DFT results

NiAs-type PtSb (P63/mmc), (10-10) face
functional: r2SCAN
adsorption energy of whole H2S in r2SCAN: -0.15 eV

Ga3AlN4 (P-43m)
functional: r2SCAN
formation energy: -0.89 eV/atom

tetragonal Cs4TiO4 (P42/nmc)
functional: r2SCAN
computed band gap: 3.86 eV

tetragonal Ru2Ta3O10 (P42/mnm)
functional: r2SCANh
remark: the magnetic order is undecided
magnetic moment: 0.07 μB/atom

monoclinic Cu7BeGe (Cm), (100) face
functional: r2SCAN
surface energy: 1.38 J/m2

monoclinic SrLaMgSbO6 (Pc), (112) face
functional: r2SCAN
surface energy: 1.41 J/m2

monoclinic Ni2AlGe (P21)
functional: r2SCAN
formation energy: -0.41 eV/atom

CuHgInTe3 (Cm)
functional: r2SCAN+rVV10
magnetic moment: 0.00 μB/atom

Ac6PdI10 (P-1), (001) surface
functional: r2SCAN
remark: on (001), next to Ac
barrier to splitting gaseous H2 in r2SCAN: 0.28 eV
barrier to splitting adsorbed H2 in r2SCAN: 0.33 eV
transition-state energy for splitting H2 in r2SCAN: 0.28 eV

AgNb2F12 (P-1)
functional: HSE06
computed band gap: 3.25 eV

Ba2SbF (R-3m), (10-11) surface
functional: r2SCAN+rVV10
ionization potential: 2.48 eV

trigonal ordered Zr0.5Ti1.5C (P-3m1), He at an interstitial site
functional: r2SCAN
binding energy of one added He atom: -1.75 eV
volume that one added He atom takes up: 3.9 Å³
change of the cell's net moment with one He atom added: 0.84 μB

Cs2SnF4 (Cmcm)
functional: r2SCAN
bulk modulus: 12 GPa

rhombohedral PdGeTe3 (R-3m)
functional: r2SCAN+rVV10
computed band gap: 0.00 eV

hexagonal AgTa7S14 (P63/m)
functional: r2SCAN
largest atomic moment: 0.28 μB
magnetisation: 0.00 T
size of the spin polarisation at Fermi level: 0.00 %
lead of parallel spins over the best other order: -8 meV per magnetic atom

rhombohedral Pb8Cd(BO3)6 (R-3)
functional: r2SCAN
bulk modulus: 41 GPa

tetragonal YO(OH) (I4/m)
functional: r2SCAN
bulk modulus: 66 GPa

tetragonal Ga16BiAs15 (P-4m2)
functional: r2SCANh
magnetic moment: 0.00 μB/atom

cubic Mo3Zn2N (P4132)
functional: r2SCAN
magnetic moment: 0.00 μB/atom

orthorhombic V2O5 (Pnnm)
functional: r2SCAN+U
volume: 13.0 Å³/atom
lab value: V2O5 (Pmmn): volume = 12.91 Å³/atom (diffraction)

HgTe (F-43m)
functional: r2SCAN+rVV10
bulk modulus: 43 GPa
lab value: bulk modulus = 47.59 GPa

rhombohedral Zr3Co11Cd2B2 (R-3m)
functional: r2SCAN
computed band gap: 0.00 eV

trigonal Ag2Hg2NiF18 (P-3), (0001) face
functional: r2SCAN+rVV10
semilocal ionisation energy: 10.79 eV
semilocal electron affinity: 9.22 eV

Na3AgO (Pm-3m)
functional: HSE06
formation energy: -0.62 eV/atom

tetragonal Ni3Cu2Al5 (P4/mmm)
functional: r2SCAN
magnetic moment: 0.00 μB/atom

orthorhombic Ti3O4 (Pmmm)
functional: r2SCAN+U
bulk modulus: 172 GPa

cubic Lu2MgO4 (Fd-3m), (210) face
functional: r2SCAN
surface energy: 1.46 J/m2

Y4ScN4F2 (P-3m1)
functional: r2SCAN+rVV10
computed band gap: 0.00 eV

Ac4TeSeS4 (P21/m)
functional: r2SCAN+rVV10
bulk modulus: 64 GPa

tetragonal La2O(CO3)2 (P42/m)
functional: HSE06
computed band gap: 5.53 eV

triclinic Ag4Co3ReTe16 (P-1)
functional: r2SCAN+rVV10
density: 8.01 g/cm³
energy above competing phases: 40 meV/atom
cohesive energy: 3.23 eV/atom
states at Fermi level: 0.33 per eV per atom

tetragonal Ga2SnBi2 (I4/mmm), (112) face
functional: RPBE
remark: perhaps lowered by a distortion
surface energy: 0.17 J/m2